Computed values

RbAsI4O12 (C2) | HSE | calculated E_g^dir 4.488 eV
BaK2GeSSe3 (P1) | LAK | calculated E_g^dir 2.686 eV
KLuO2 (P6_3/mmc) | HSE | calculated E_g^dir 5.319 eV
Sr2ZnO2Cl2 (C2/m) | HSE | calculated E_g^dir 5.658 eV
SrCaCu4O4 (I-4m2), applied [100]–[001] shear of +2.25% | HSE (remark: doubtful: the cells may differ in a second way, such as a distortion that only some of them made, so their differences needn't come from the stated change) | calculated E_g^dir 3.018 eV | hole effective mass m_h* harmonically averaged over directions 3.667 m_0 | strain energy E_s 0.022 meV/atom | shear stress τ 0.755 GPa
PdSnTeSe3 (P2_1), -1% [010] uniaxial strain | HSE | calculated E_g^dir 0.858 eV
CsTlF2 (Amm2), on the lattice of RbTlF2 | SCAN | calculated E_g^dir 3.355 eV
Si3GeC4 (Amm2) | r2SCAN0 | calculated E_g^dir 4.559 eV
Al2Hf2O7 (C2/m) | BLYP | calculated E_g^dir 3.897 eV
C6H4ClNO (P21), at 1 GPa | HSE06+D3(BJ) | calculated E_g^dir 2.595 eV
Na5InF8 (R-3m), initial structure: C2/m | r²SCAN | calculated E_g^dir 5.309 eV
NaGaGeSe4 (I-4) | r2SCANh | calculated E_g^dir 3.166 eV
AgCuHgGeTe4 (I-4) | HSE | calculated E_g^dir 0.232 eV
KInBr3 (R3) | r2SCAN0 | calculated E_g^dir 3.686 eV
KAlSe2 (I-42d) | HSE | calculated E_g^dir 3.757 eV | hole effective mass m_h* harmonically averaged over directions 0.793 m_0
Ba2BiNbO6 (R3) | mBJ | calculated E_g^dir 3.420 eV; vs lab value: Ba2BiNbO6 (double perovskite, R-3): smallest direct gap 3.24 eV (film, UV-vis transmission and reflection)
ferruccite (NaBF4) (Cmcm) | HSE06@PBE | calculated E_g^dir 10.85 eV
In8As7Sb (P-4m2), biaxially strained by +1.2% in the (001) plane | HSE | calculated E_g^dir 0.155 eV
3R-MoSe2, -1% [0001] uniaxial strain | HSE12 | calculated E_g^dir 2.179 eV; vs lab value: unstrained MoSe2 (P63/mmc): smallest direct gap 1.42 eV (bulk)
Ca3Hf2S7 (I4/mmm), on the lattice of Ca3Hf2Se7 | r²SCAN | calculated E_g^dir 1.474 eV
In3GaTe2Se2 (R3m), biaxially strained by +2.4% in the (0001) plane | HSE06+D3 | calculated E_g^dir 0.414 eV | strain energy E_s 8.594 meV/atom | avg. in-plane stress (+ = tension) 1.711 GPa
TiO2 (P4_2/mnm), same cell size and shape as SnO2 | HSEsol | calculated E_g^dir 2.883 eV; vs lab value: unstrained TiO2 (rutile, P42/mnm): smallest direct gap 3.2 eV
SiS2 (I4/mcm), same cell size and shape as SiSe2 | HSE06+D3 | calculated E_g^dir 4.408 eV | hole effective mass m_h* harmonically averaged over directions 2.207 m_0
YGaB2O6 (R-3) | HSE | calculated E_g^dir 7.192 eV | hole effective mass m_h* harmonically averaged over directions 2.128 m_0